DFT results

1. CoPb (P4/nmm, tetragonal): r2SCAN meta-GGA atomic volume 20.8 Å^3/atom
2. Tl6Se2S (P31m), (2-1-12) surface: r2SCAN+rVV10 E_surf 0.31 J m-2
3. Cu2Ge2O5 (C2): r2SCAN meta-GGA formation energy -1.32 eV per atom
4. ZrWMoO7 (P-1, triclinic): r2SCAN meta-GGA total magnetic moment per atom 0.00 Bohr magnetons per atom
5. FeTaO4 (I4_1md, tetragonal): r2SCAN+U theoretical density 7.47 g/cm^3, signed distance to the hull of all other phases (positive above) 19 meV atom⁻¹
6. Zn3InAlN4 (P3m1): r2SCAN meta-GGA theoretical density 6.28 g/cm^3, signed distance to the hull of all other phases (positive above) 85 meV atom⁻¹, cohesive energy of the solid 3.60 eV per atom
7. CoFe3In3SnO12 (R3, rhombohedral): r2SCAN+U total magnetic moment per atom 0.10 Bohr magnetons per atom
8. Nb4BiSe (P4mm, tetragonal): r2SCAN meta-GGA theoretical density 8.64 g/cm^3, cohesive energy of the solid 5.41 eV per atom, DOS at E_F 0.573 per eV per atom
9. La2ZnRhSe6 (P-1, triclinic), spin-paired calculation: r2SCAN+rVV10 theoretical density 6.72 g/cm^3, cohesive energy of the solid 4.65 eV per atom
10. IrTeF7 (C2): r2SCAN+rVV10 formation energy -1.84 eV per atom
11. Cu2HfO5 (C2/m, monoclinic): r2SCAN meta-GGA formation energy -1.54 eV per atom
12. Lu2BeO4 (C2/m, monoclinic): HSE06 hybrid DFT theoretical minimum direct energy gap 4.80 eV
13. Co7Ge (C2/m, monoclinic): r2SCAN meta-GGA highest magnetic moment on any atom 1.96 μ_B, net magnetization 1.66 T, absolute DOS spin polarization at E_F 67 %, energy change from FM to the most stable non-FM ordering 123 meV per magnetic atom
14. Cr2OCl4 (C2/m): r2SCAN+U+rVV10 total magnetic moment per atom 0.00 Bohr magnetons per atom
15. Nb3Ge5 (Immm, orthorhombic), spin-paired calculation: r2SCAN meta-GGA atomic volume 16.7 Å^3/atom
16. rock salt RbCl, spin-paired calculation: r2SCAN meta-GGA atomic volume 36.2 Å^3/atom; vs experiment: RbCl (Fm-3m): volume 35.60 Å³/atom (diffraction)
17. SrRu2O4 (Cmmm, orthorhombic): r2SCAN meta-GGA theoretical density 5.72 g/cm^3, cohesive energy of the solid 5.32 eV per atom
18. InAl(BO3)2 (R-3, rhombohedral): DD-RSH-CAM with spin-orbit coupling theoretical difference between the lowest direct and fundamental band gaps (E_dir − E_g) in DD-RSH-CAM 0.06 eV
19. MnCoGa2 (R-3m, rhombohedral): r2SCAN meta-GGA theoretical density 7.55 g/cm^3, cohesive energy of the solid 3.45 eV per atom, DOS at E_F 0.37 per eV per atom
20. Mn4CN (I-4m2, tetragonal): r2SCAN+rVV10 formation energy -0.28 eV per atom
21. double perovskite La2NiRuO6: r2SCAN meta-GGA highest magnetic moment on any atom 1.57 μ_B, energy change from FM to the most stable non-FM ordering -11 meV per magnetic atom
22. Ca2La3Fe2Nb2P2N7 (I4/mmm, tetragonal): r2SCAN meta-GGA theoretical density 5.60 g/cm^3, signed distance to the hull of all other phases (positive above) 59 meV atom⁻¹, cohesive energy of the solid 5.64 eV per atom, DOS at E_F 0.05 per eV per atom
23. NaYIrH6 (F-43m, cubic): r2SCAN meta-GGA theoretical density 5.85 g/cm^3, signed distance to the hull of all other phases (positive above) 21 meV atom⁻¹, cohesive energy of the solid 3.47 eV per atom, DOS at E_F 0.15 per eV per atom
24. Ba3Mo2O8 (C2, monoclinic): r2SCAN+U highest magnetic moment on any atom 0.42 μ_B, net magnetization 0.00 T, energy change from FM to the most stable non-FM ordering -1 meV per magnetic atom